DFT results

Compound	Space group	System	experiment	Theory	Result
ordered GeS₀.₂₅Se₀.₇₅	Pmmm, #47	-	-	PET-MAD-S 1.6 (machine-learned potential)	ΔEf -0.14 eV atom⁻¹
Se	C2/m, #12	at p = 4.5 GPa	Se (P21/c) at ambient pressure: volume = 30.13 Å³/atom (diffraction)	DFT-PBE	atomic volume 21.5 Å³ per atom
ordered In₀.₇₅Al₀.₂₅P₀.₅As₀.₅	Cm, #8	under biaxial strain of +3% in the (100) plane	-	DFT-PBEsol	atomic volume 26.3 Å³ per atom
ordered Hf₀.₅Ti₀.₅O₂	C2/m, #12	under biaxial strain of +1% in the (010) plane	-	r2SCAN+D3(BJ)-ATM	calculated minimum direct band gap 3.382 eV
Mg₂CuO₃	Immm, #71	under uniaxial strain of +1.6% in the [010] direction, other dimensions fixed	-	DFT-PBE	magnetic moment 0.17 μ_B/atom
ordered Mg₀.₆Zn₀.₄O	C2/m, #12	under biaxial strain of +0.8% in the (001) plane	-	PET-OMAD-S (machine-learned potential)	atomic volume 9.6 Å³ per atom
wurtzite InAs	P63mc	-	-	revPBE	energy difference ΔE with respect to the zincblende phase 9.01 meV per atom
zinc-blende BP	F-43m	+3% uniaxial strain along [111], other dimensions held	-	DFT (r2SCAN)	strain energy Es 13.41 meV per atom; uniaxial stress (tension positive) 11.93 GPa